First-principles data

## orthorhombic CdSc2S4 [Aem2]
MACE-MPA-0 (machine-learned potential) results
vt (polycrystal): 1.768 km s⁻¹
elastic Debye temperature θD: 195.8 K

## rhombohedral InGa4AlP6 [R3]
GGA-PBEsol results
vt (polycrystal): 3.399 km s⁻¹
elastic Debye temperature θD: 407.9 K

## Cu3Sn [P63/mmc]
r2SCAN+D3(BJ) results
vt (polycrystal): 2.349 km s⁻¹
elastic Debye temperature θD: 327.6 K

## orthorhombic GeHfO4 [Cmmm]
GGA-PBE results
vt (polycrystal): 3.773 km s⁻¹
elastic Debye temperature θD: 558.0 K

## Ta6CN2 [P-31m], P-31m order with 33% unlike pairs
PET-OMat-S (machine-learned potential) results
vt (polycrystal): 2.845 km s⁻¹
elastic Debye temperature θD: 396.5 K

## Cu3TaAs2I2 [Cm]
PET-OMat-S (machine-learned potential) results
vt (polycrystal): 1.424 km s⁻¹
elastic Debye temperature θD: 160.5 K

## Cs2AgYCl6 [Fm-3m]
GGA-PBEsol results
remark: doubtful
vt (polycrystal): 1.393 km s⁻¹
elastic Debye temperature θD: 151.3 K

## rhombohedral ordered Al0.5In1.5O3 [R-3], R3-ordered, unlike-pair fraction 12%
SevenNet-0 (machine-learned potential) results
vt (polycrystal): 3.034 km s⁻¹
elastic Debye temperature θD: 441.6 K

## TlAg2I3 [Cmcm]
GGA-PBEsol results
vt (polycrystal): 1.058 km s⁻¹
elastic Debye temperature θD: 108.0 K

## W2C [P-31m]
GGA-PBEsol results
vt (polycrystal): 3.281 km s⁻¹
elastic Debye temperature θD: 471.2 K
experiment: W2C (phase not stated): Debye temperature = 330 K

## orthorhombic CsPbSnCl5 [Fmmm]
LDA results
vt (polycrystal): 1.695 km s⁻¹
elastic Debye temperature θD: 185.9 K

## triclinic ordered Hf0.75Zr0.25O2 [P1]
GGA-PBE results
vt (polycrystal): 3.280 km s⁻¹
elastic Debye temperature θD: 479.3 K

## SnGe [F-43m]
GFN1-xTB (tight binding) results
vt (polycrystal): 2.021 km s⁻¹
elastic Debye temperature θD: 221.8 K

## triclinic CsAlSiO4 [P1]
SevenNet-l3i5 (machine-learned potential) results
vt (polycrystal): 2.858 km s⁻¹
elastic Debye temperature θD: 367.7 K

## MoMnN [P2/c]
PET-OMat-S (machine-learned potential) results
vt (polycrystal): 3.283 km s⁻¹
elastic Debye temperature θD: 487.5 K

## rhombohedral PbFe2SnO6 [R3]
GGA-PBE results
vt (polycrystal): 2.484 km s⁻¹
elastic Debye temperature θD: 358.4 K

## tetragonal ordered AlSb0.5As0.5 [P-4m2]
r²SCAN results
vt (polycrystal): 3.080 km s⁻¹
elastic Debye temperature θD: 343.5 K

## wurtzite GaP [P63mc]
PET-MAD-S 1.6 (machine-learned potential) results
vt (polycrystal): 3.493 km s⁻¹
elastic Debye temperature θD: 423.1 K
experiment: GaP (F-43m): transverse speed of sound = 3.75 km/s, Debye temperature = 444 K (from the low-temperature elastic constants, on a single crystal)

## monoclinic ordered Ta0.5Nb0.5C [C2]
PET-OMAD-S (machine-learned potential) results
vt (polycrystal): 3.575 km s⁻¹
elastic Debye temperature θD: 533.9 K

## tetragonal Hf2VRh [I41/amd]
MACE-MPA-0 (machine-learned potential) results
vt (polycrystal): 2.149 km s⁻¹
elastic Debye temperature θD: 275.4 K

## hexagonal RbF [P63/mmc]
GGA-PBE results
vt (polycrystal): 1.384 km s⁻¹
elastic Debye temperature θD: 152.0 K
experiment: RbF (Fm-3m): Debye temperature = 228 K; RbF (rock salt, Fm-3m): transverse speed of sound = 1.828 km/s (295 K, Hill average of single-crystal constants, ultrasonic pulse)

## rhombohedral ScIn3O6 [R-3]
SevenNet-l3i5+D3(BJ) (machine-learned potential) results
vt (polycrystal): 3.151 km s⁻¹
elastic Debye temperature θD: 450.6 K

## orthorhombic OsSnSe [Pmn21]
GGA-PBEsol results
vt (polycrystal): 2.836 km s⁻¹
elastic Debye temperature θD: 348.5 K

## Sc4InN5 [C2/m]
GGA-PBEsol results
vt (polycrystal): 5.159 km s⁻¹
elastic Debye temperature θD: 754.4 K